1. orthorhombic strontium stannate (No. 62), gap: G0W0, wavelength: 589, thickness: 500: r2SCAN+rVV10 with independent particles and G0W0's gap, at long wavelengths independent-particle refractive index in the long-wavelength limit 1.89, static birefringence Δn (IPA) 0.011
2. Ni3Zn2B (Immm): r²SCAN V/N 10.6 Å3/atom
3. elpasolite Cs₂NaUCl₆: r2SCAN+rVV10 incompressibility 23 GPa
4. KHSO4 (P21): r2SCAN+rVV10 V/N 12.8 Å3/atom [observed: KHSO4 (Pbca): volume = 13.96 Å³/atom (294 K, diffraction)]
5. lead(II) sulfide (No. 198): HSE theoretical band gap Eg 1.88 eV [observed: PbS (Fm-3m): band gap = 0.41 eV (bulk)]
6. manganese tetrafluoride (No. 121): r2SCAN+U magnetic moment per atom 0.00 Bohr magnetons per atom
7. LiCrVTe₃ (No. 148): r2SCAN+rVV10 V/N 22.6 Å3/atom
8. Ba₃In₂O₅Te (No. 123): HSE theoretical band gap Eg 0.69 eV
9. Li3Fe5S8 (Pm): r²SCAN heat of formation -0.79 eV per atom
10. Ca₄LaRu (No. 15): r²SCAN density ρ 2.98 g/cm3, energy of cohesion 3.20 eV per atom, total DOS at the Fermi energy 0.823 per eV per atom
11. Sc₆BeP₂ (No. 189): r²SCAN magnetic moment per atom 0.68 Bohr magnetons per atom
12. marcasite ruthenium diphosphide: r2SCAN+rVV10 magnetic moment per atom 0.00 Bohr magnetons per atom
13. K₂BaSiO₄ (No. 140): r²SCAN density ρ 3.83 g/cm3, energy relative to competing phases 52 meV/atom, energy of cohesion 5.09 eV per atom
14. (C3N3Cl3)(CCl4) (P3): r2SCAN+D4 magnetic moment per atom 0.00 Bohr magnetons per atom
15. FeOsO4 (P21212): r2SCAN+U heat of formation -1.43 eV per atom
16. SrRh₃Sb₂ (No. 191): the learned potential PET-MAD, at its own relaxed structure and not DFT's equilibrium volume predicted by a machine-learned interatomic potential 20.52 Å3/atom, E_f (MLIP energies, MLIP-relaxed geometries) -0.641 eV per atom, ML-potential decomposition energy (negative if stable, all structures relaxed with the same potential) 21 meV/atom
17. TiMnAs₂ (No. 164): r²SCAN heat of formation -0.78 eV per atom
18. Mn4AsBr5 (C2/m): HSE06+D3 magnetic moment per atom 0.00 Bohr magnetons per atom
19. NaLiCoN (No. 38): r²SCAN density ρ 2.82 g/cm3, energy relative to competing phases 27 meV/atom, energy of cohesion 3.25 eV per atom
20. Na₂RuTaO₆ (No. 225): r²SCAN heat of formation -2.12 eV per atom
21. Li3Al3Se4S2 (Fdd2): r2SCANh magnetic moment per atom 0.00 Bohr magnetons per atom
22. Cs₂GeBr₆ (No. 225): HSE theoretical lowest direct bandgap 2.17 eV, density ρ 4.09 g/cm3
23. AgAuS (P21): r²SCAN V/N 23.6 Å3/atom
24. Pd₅PbTe₂ (No. 139): r²SCAN shear modulus μ 25 GPa, Young's modulus 60 GPa